[r2SCAN meta-GGA] Zr2Sn in Pnma, (010) surface: surface energy = 1.63 J/m²
[r2SCAN meta-GGA] SrNd3Al2O7N in Amm2: density = 6.74 g/cm³, energy above competing phases = 11 meV/atom
[r2SCAN meta-GGA] Sc5Ge2S3 in Cmmm: formation energy = -1.63 eV per atom
[DFT (PBEsol)] NbO-type MoN: shear modulus = 205 GPa, Young's modulus = 511 GPa; vs observed: MoN (P63mc): shear modulus = 190 GPa (ultrasonic sound velocities)
[HSE06 with spin-orbit coupling] NbO2 in P21/c: excess of the least direct gap over the band gap by HSE06 with spin-orbit coupling = 0.40 eV, narrowing of HSE06's band gap by spin-orbit coupling = 0.02 eV
[r2SCAN meta-GGA] Nb3Cr3N in Fd-3m: magnetic moment = 0.10 μB per atom
[r2SCAN meta-GGA] Al3O3(PO4) in C2: formation energy = -2.97 eV per atom
[r²SCANh] Ag15ZnSiP15N32 in I-4: volume = 10.9 Å³ per atom
[a calculation of effective masses (r²SCAN on HSE06's structure, without spin-orbit coupling)] SiC in Pnnm: holes' distance to the next band at their edge = 0.02 eV
[r²SCAN+rVV10] Cs2InGaF6 in Fm-3m: volume = 18.5 Å³ per atom
[r2SCAN meta-GGA] (101)-oriented NaFePt2 surface in Pnma: surface energy = 0.85 J/m²
[HSE06 hybrid DFT] NbVO5 in P4/n: computed least direct gap = 3.42 eV, computed band gap with spin-orbit coupling = 3.31 eV
[r²SCAN+U] CaFe15InSi15O48 in P1: formation energy = -2.47 eV per atom
[r2SCAN meta-GGA] (01-15)-oriented W4C3O2 surface in R-3m: surface energy = 3.37 J/m²
[r2SCAN meta-GGA] RhTc2O6 in P42/mnm, without spin polarization: formation energy = -1.40 eV per atom
[r2SCAN meta-GGA] Tm2TiO5 in Pnma: density = 7.56 g/cm³, energy above competing phases = -11 meV/atom